DFT results

Task: estimate the DFT (r2SCAN) result for the (111) surface of Y2FeGa6 in Fm-3m (14.8 Å film).
Answer: magnetization M 0.26 μ_B/atom

Q: What does rev-vdW-DF2 give for a BiLiSn₃Te₅(11-20) slab in R3m (film 8.8 angstroms in thickness)?
A: The ionisation energy is 4.75 eV.

As measured, Li2O (Fm-3m) has a volume of 8.19 Å³/atom (diffraction).
Task: estimate the AFQMC result for antifluorite lithium oxide.
Answer: cell volume per atom 8.0 Å³/atom

Task: estimate the BEEF-vdW result for As substituting for S (next to 2 Mn and 1 Ta) in a sheet of TaMn2S6 (1 in 18) (remark: doubtful: the result may have an error that comes from the set-up or the analysis).
Answer: E_vac − E_F 5.68 eV